Simulation summary

Crystal; Space group; Case; Theory; Remark; Result; experimental value
GeSi2N4; #6; -2.25% biaxial strain in the (010) plane, other dimensions held; GFN1-xTB (tight binding); -; calculated energy band gap 4.6 eV; -
HfTi7Si7Ge; Pm; -; TPSS; -; near-Fermi-level density of states (DOS, window half-width ≈ 0.4 eV) 0.396 states/eV per atom; -
NiPd; #164; -3% biaxial strain in the (0001) plane; DFT (PBEsol); -; "lattice parameter a 2.566 Å; c 8.649 Å; crystal density 11.12 g/cm3; mean distance to the closest neighbouring atom 2.493 Å; shortest center-to-vertex distance in the Ni coordination polyhedron 2.419 Å; longest Ni bond length in the first coordination shell 2.621 Å"; -
IrTaO4; #14; -; DFT (PBE); doubtful: the gap is so narrow that the bands may be inverted; conduction-band effective mass 0.83 m_e; -
AuSbSSe; #160; at 4 GPa; DFT (PBEsol); -; "lattice parameter a 3.881 Å; crystal density 7.066 g/cm3; mean distance to the closest neighbouring atom 2.380 Å; shortest center-to-vertex distance in the Se coordination polyhedron 2.362 Å; longest Se bond length in the first coordination shell 2.362 Å; volumetric change -10.02 %"; -
Cu3TeS3Cl; #160; +1% biaxial strain in the (11-20) plane; DFT (r2SCAN); -; lowest Γ-point phonon frequency excluding acoustic modes (imaginary reported as negative) 60.78 cm-1; -
MoSi2-type Ni2Ta; -; -; DFT (PBE); -; lowest Γ-point phonon frequency excluding acoustic modes (imaginary reported as negative) 168.0 cm-1; -
divanadium trioxide (V2O3); #62; -; DFT (PBE); -; magnetization M 0.6 μ_B/atom; -
IrTiO4; #65; +2% uniaxial strain along [001]; MACE-MPA-0 (machine-learned potential); -; lowest Γ-point phonon frequency excluding acoustic modes (imaginary reported as negative) -188.2 cm-1; -
Al2RhRu; #10; P4/mmm order; DFT (r2SCAN); doubtful; near-Fermi-level density of states (DOS, window half-width ≈ 0.4 eV) 0.358 states/eV per atom; -
CuZn2GaSe4; R3m; +2% biaxial strain in the (0001) plane; rSCAN; -; near-Fermi-level density of states (DOS, window half-width ≈ 0.2 eV) 0.250 states/eV per atom; -
ordered Hg0.25Zn0.75Se; #156; -; Stillinger-Weber (force field); -; "second-order elastic constant C44 20.71 GPa; ν (Hill average) 0.320; longitudinal wave velocity of the polycrystalline aggregate 3.932 km/s; transverse acoustic velocity v_T in polycrystalline form 2.023 km/s; Debye temperature from elastic wave velocities 233.8 K"; -
magnesium germanium nitride (MgGeN2); #160; -; PET-MAD-S 1.6 (machine-learned potential); -; "isotropic shear modulus μ (Hill approximation) 82.11 GPa; VRH-averaged elastic modulus E 205.2 GPa; second-order elastic constant C11 273.8 GPa; second-order elastic constant C12 85.19 GPa; second-order elastic constant C13 47.21 GPa; second-order elastic constant C33 323.9 GPa"; -
Ba3O2Se; #164; -; LAK; -; calculated energy band gap 2.0 eV; -
SnHfZr2Te8; -; isolated sheet; DFT (PBE); doubtful; near-Fermi-level density of states (DOS, window half-width ≈ 0.2 eV) 0.313 states/eV per atom; -
B4 magnesium monoxide; -; +2.25% shear strain between [1-100] and [11-20]; DFT (PBEsol); -; "lowest Γ-point phonon frequency excluding acoustic modes (imaginary reported as negative) 188.7 cm-1; average high-frequency dielectric constant 3.012"; unstrained MgO (NaCl type, Fm-3m): electronic permittivity 2.95 (infrared reflectivity oscillator fit)
HfGeO4; Cmmm; -3% biaxial strain in the (001) plane; SevenNet-l3i5 (machine-learned potential); -; "energy relative to the unstrained structure 24.24 meV per atom; ⟨σ_∥⟩ (tension positive) -11.98 GPa"; -
ZrGeSi2O8; #10; +1% biaxial strain in the (100) plane; PBE0@PBE; -; calculated direct gap E_g,dir 4.212 eV; -
HfWS2Se2; -; sheet, on the lattice of HfZrS2Se2; HSEsol; doubtful: this k-mesh is coarse for a metal; work function Φ 5.3 eV; -
chromium(III) vanadate-III; -; -0.5% uniaxial strain along [001]; PBE+U; -; magnetization M 0.5 μ_B/atom; -
InSbSTe2; -; sheet; DFT (LDA); -; calculated energy band gap 0.2 eV; -
MoHfN2; #164; -; DFT (PBEsol); doubtful; near-Fermi-level density of states (DOS, window half-width ≈ 0.2 eV) 0.282 states/eV per atom; -
CdGd6Si2Te14; #143; -; PBE+U; -; average volume per atom 31 Å^3/atom; -
Al; Im-3m; -; DFT (r2SCAN); -; average volume per atom 16 Å^3/atom; Al (Fm-3m): volume 16.41 Å³/atom (diffraction)